AuAg₃In [Cm, No. 8] was studied in GGA-PBEsol, where its atomic volume equals 17.9 Å3/atom. Within LDA, SnGeSeTe [Pmc2₁, No. 26] is found to have a calculated energy band gap of 0.50 eV. Within PET-OMat-S (machine-learned potential), a neutral P vacancy in Zr6P2O [C2/m] (27-atom cell, from the pure elements) is found to have a defect formation enthalpy ΔHf of 4.25 eV. The (101̄0) surface of LiAg₃ [P6₃/mmc, No. 194] (9.8 Å thick) was studied in r²SCAN, where its E_vac − EF equals 4.13 eV. Within GGA-PBEsol, neutral antisite As on the Ir sublattice (As_Ir) in IrNiAs [P4/nmm, No. 129] (24-atom supercell, elemental reference states) is found to have a defect formation enthalpy ΔHf of 1.57 eV. The (010) surface of Sc₂GeHfO₇ [Cm, No. 8] (4.4 Å thick) was studied in r²SCAN+rVV10, where its ionization potential equals 6.00 eV. The (100) surface of In2AlSb3 [I-4m2] (6.9 Å film) was studied in PBEsol+D3(BJ), where its EA equals 4.48 eV. Within LAK, marcasite-type RuSb₂ is found to have a calculated minimum direct energy gap of 0.728 eV. In the lab, RuSb2 (Pnnm) shows a smallest direct gap of 0.79 eV (orthorhombic marcasite-type, single crystal, along c, infrared reflectivity). Within r²SCAN, a neutral Mo-on-Se antisite (site 2 of 3) in TaMoSe3Te [P3m1] (24-atom cell) is found to have a N(E) within ~0.4 eV of EF of 0.266 states/eV per atom. Li₃PSe₃S [Cm, No. 8] was studied in GGA-PBE, where its mean shortest distance from S to any other atom equals 2.073 Å and its mean shortest distance from Se to any other atom equals 2.239 Å. The (101̄0) surface of TiCuSb [P6₃/mmc, No. 194] (7.8 Å thick) was studied in WC, where its E_vac − EF equals 4.49 eV. A sheet of ordered SnS₀.₅Se₁.₅ [Pc, No. 7] (1L) was studied in optB88-vdW (remark: doubtful), where its ionization potential equals 6.29 eV. Within MACE-MPA-0 (machine-learned potential), Fe3Co2Ni [Cmmm] (remark: doubtful: it relaxed to a cell whose proportions differ from the given one's by over 8%) is found to have a formation energy per atom of -0.01 eV per atom. Within GGA-PBEsol, the neutral O interstitial (Oᵢ) in PdTe₂ [P3̄m1, No. 164] (27-atom cell, Te-rich growth conditions) is found to have a defect formation enthalpy ΔHf of 0.07 eV. Within LAK, the (100) surface of Li₂GeO₃ [Cmc2₁, No. 36] (4.8 Å thick) is found to have an EA of 1.93 eV. ScInAlN₃ [P3̄m1, No. 164] was studied in PBE0, where its calculated largest energy gap near the Fermi level equals 3.640 eV and its calculated HOMO-LUMO gap equals 3.640 eV. Within GGA-PBE, a Ge-for-P substitution (Ge_P) in ErP [Fm3̄m, No. 225] (doped with 12.5% germanium) (remark: doubtful: the cells may be in different spin or electronic states, so their differences needn't come from the stated change) is found to have a N(E) within ~0.4 eV of EF of 1.830 states/eV per atom, a degree of spin polarisation around EF of -73.12 %, a total magnetization of the cell of 21.95 μ_B and a largest atomic spin magnetic moment of 2.735 μ_B. Within GGA-PBE, a neutral Al vacancy (V_Al) in NbAl₁₂ [Im3̄, No. 204] (26-atom cell, Al-rich growth conditions) (remark: doubtful: it includes the strain energy of another functional's geometry) is found to have a defect formation enthalpy ΔHf of 1.41 eV. Within PBE+D3(BJ), a sheet of rhombohedral Sb₂Se₃ [R3̄m, No. 166] (2-layer) is found to have an ionization potential of 5.15 eV. Experimentally, Sb2Se3 (orthorhombic, Pbnm setting, Pnma) has an ionisation energy of 5.13 eV ((100) face, XPS valence band edge and secondary electron cut-off). zinc-blende AlN was studied in GGA-PBE, where its calculated minimum direct energy gap equals 4.319 eV. In experiments on AlN (F-43m), the smallest direct gap is 5.93 eV (film, spectroscopic ellipsometry). Within GGA-PBE, monoclinic HfO₂ [P2₁/c, No. 14] is found to have an atomic volume of 11.8 Å3/atom. In experiments on it, the volume is 11.53 Å³/atom (diffraction). The (010) surface of TaNb3AsP3 [Cm] (5.0 Å film) was studied in GGA-PBE, where its mean nearest-neighbour (NN) spacing equals 2.471 Å, its slab thickness between the outermost nuclei equals 3.734 Å and its minimum atomic pair distance r_min equals 2.387 Å. A S-for-N substitution (S_N) (site 2 of 2) in BN [P6̄m2, No. 187] (sublattice concentration 1/18) was studied in r²SCAN+rVV10, where its energy of substitution equals 5.64 eV. Within r²SCAN, the neutral N interstitial (Nᵢ) in Ni₂Al₅ [P6₃/mmc, No. 194] (28-atom supercell) is found to have a N(E) within ~0.4 eV of EF of 0.316 states/eV per atom.